First-principles data

Calculations on C6H6In2F2O4 (P-1) (at 0.5 GPa) with HSE06+D3 yield a volume of 11 Å³/atom.
Calculations on H2NiO2 (C2/m, monoclinic) with DFT (LDA) yield a net magnetic moment of 0.0 μB/atom.
With PET-MAD-S 1.6 (machine-learned potential), we obtain for delta-titanium hydride (remark: doubtful: the cells may differ in a second way, such as a distortion that only some of them made, so their differences needn't come from the stated change; without LO-TO splitting) a highest zone-center phonon frequency of 1327 cm-1.
With HSE06+D3, we obtain for GaHgCl4 (P-1, triclinic) (-1.2% strain applied along the [100] axis) a calculated smallest direct gap of 4.131 eV, an energy relative to the unstrained cell of 0.284 meV/atom and a uniaxial stress, positive in tension of -0.154 GPa.
Calculations on Mo5TaTi2 (P4/mmm, tetragonal) with MACE-MPA-0 (machine-learned potential) yield a shear modulus (Hill average) of 61.14 GPa, a Young's modulus (Hill average) of 167.3 GPa, a highest zone-centre vibration of the computed cell of 253.0 cm⁻¹, an energy relative to the I4/mmm order of -0.711 meV/atom, a Poisson's ratio (Hill average) of 0.368 and a longitudinal speed of sound in a polycrystal of 5.484 km/s.
Calculations on Sm2CN2O2 (P-3m1, trigonal) with OFR2 yield a density of states within about 0.2 eV of the Fermi level of 0.722 states/eV per atom, a spin polarisation near the Fermi level of 100 % and a largest spin moment on one atom of 4.780 μB.
Calculations on ZnPdPt2Mg4 (R-3m, rhombohedral) with PET-OMat-S (machine-learned potential) yield a bulk modulus of 93 GPa.
Calculations on Zr5Ta (P-62m) with DFT (r2SCAN) yield a volume of 22 Å³/atom.
Experiment gives unstrained Co7Mo6 (R-3m) a volume of 12.90 Å³/atom (diffraction). With EAM (force field), we obtain for mu-Co7Mo6 (+1.6% strain applied along the [0001] axis) a volume of 14 Å³/atom.
With MS-PBEl, we obtain for Ga2Nb2Fe (P4/mbm, tetragonal) a formation energy of -0.3 eV/atom.
With BEEF-vdW, we obtain for MnCs2F5 (P4/mmm, tetragonal) (remark: not the ground state) a calculated band gap of 0.3 eV.
With DFT-PBEsol, we obtain for Co3V2 (Cmcm, orthorhombic) a volume of 11 Å³/atom.
With DFT-PBEsol, we obtain for VZr2HfN4 (Cm, monoclinic) (+1.5% strain applied along the [100] axis) a density of states within about 0.4 eV of the Fermi level of 0.414 states/eV per atom, a largest spin moment on one atom of 0.946 μB, an energy relative to the unstrained cell of 2.743 meV/atom and a uniaxial stress, positive in tension of 5.450 GPa.
Calculations on ordered Pb2MgSe2.5Te0.5 (P-3m1, trigonal) ((11-20) biaxial strain, ε = +1.2%) with hybrid DFT (HSE06) yield a lattice constant a of 4.272 Å, a lattice constant c of 21.27 Å, a density of 6.993 g/cm³, a mean distance to the nearest neighbour of 2.974 Å, a shortest distance from Se to its first shell of neighbours of 2.816 Å and a longest distance from Se to its first shell of neighbours of 3.108 Å.
Calculations on Cd4SnS3Se2 (C2/m, monoclinic) with DFT (r2SCAN) yield a density of 6.154 g/cm³, a mean distance to the nearest neighbour of 2.756 Å, a lattice constant a of 13.17 Å, a lattice constant b of 3.976 Å, a lattice constant c of 9.718 Å and a β of the conventional cell of 119.3 °.
Calculations on Co2IrRu3Nb2 (Pmm2, orthorhombic) (at 5 gigapascals) with DFT (r2SCAN) yield a density of states within about 0.2 eV of the Fermi level of 0.897 states/eV per atom.
Calculations on ordered Sc3Sn0.5Ge0.5O2 (C2/m, monoclinic) with SevenNet-l3i5 (machine-learned potential) yield a volume of 15 Å³/atom.
Calculations on ZrP2O6F2 (P-3m1) with DFT (LDA) yield a mean electron effective mass of 0.98 m_e.
With OFR2, we obtain for YRh2P2 (P4/nmm) (remark: doubtful: it includes the strain energy of another functional's geometry) a formation energy of -1.1 eV/atom.
With DFT (r2SCAN), we obtain for Mg2NbZr3C2 (P3m1, trigonal) (ordered P3m1 structure with 17% unlike-atom pairs) a volume of 18 Å³/atom.
Calculations on Zr3SiO8 (I-42m, tetragonal) with vdW-DF2 yield a volume of 11 Å³/atom.
With optB88-vdW, we obtain for MgMoN2 (P63/mmc) (+3% biaxial strain in the (0001) plane) a calculated smallest direct gap of 1.550 eV.
Experiment gives AuSn (P63/mmc) a formation enthalpy of -30.5 kJ/mol, or -0.158 eV per atom (at 273 K, by metal solution calorimetry). Calculations on AuSn (Immm) with DFT (r2SCAN) (remark: doubtful: it relaxed to a cell whose proportions differ from the given one's by over 8%) yield a formation energy of -0.1 eV/atom.
Calculations on Pt6FeCr (P4/mmm, tetragonal) with PET-OMat-S (machine-learned potential) yield a formation energy of -0.2 eV/atom.
With MACE-MPA-0 (machine-learned potential), we obtain for Sn2TiIn3O6 (C2/m, monoclinic) a volume of 16 Å³/atom.
Calculations on ordered Cs0.5Rb0.5PbBr3 (P4/mmm, tetragonal) (+3.6% shear, axes [110] and [001]) with hybrid DFT (HSE06) yield a mean distance to the nearest neighbour of 3.207 Å, a shortest distance from Cs to its first shell of neighbours of 4.167 Å and a longest distance from Cs to its first shell of neighbours of 4.285 Å.
With PBEsol+SOC, we obtain for ZnEuSbF (P4/nmm, tetragonal) a net magnetic moment of 1.7 μB/atom.
Calculations on Al2GeS (I-42d, tetragonal) with hybrid DFT (HSE06) yield a mean electron effective mass of 0.32 m_e.
Calculations on La2SrTe2F4 (I4/mmm, tetragonal) (+2% strain applied along the [001] axis) with hybrid DFT (HSE06) yield a lattice constant a of 4.210 Å, a lattice constant c of 21.66 Å, a density of 6.029 g/cm³, a mean distance to the nearest neighbour of 2.719 Å, a shortest distance from La to its first shell of neighbours of 2.645 Å and a longest distance from La to its first shell of neighbours of 2.645 Å.
Calculations on C14H14N4O4 (P-1, triclinic) ((001) biaxial strain, ε = -1.5%) with r²SCAN+D3(BJ) yield a calculated smallest direct gap of 1.986 eV.
Calculations on B19 PdTi (Pmma, orthorhombic) with DFT (r2SCAN) yield a density of states within about 0.2 eV of the Fermi level of 1.050 states/eV per atom and a mean Fermi velocity of 3.224 10⁵ m/s.
With rVV10, we obtain for CBr4 (carbon tetrabromide) (C2/c, monoclinic) (at 8 gigapascals) a volume of 22 Å³/atom.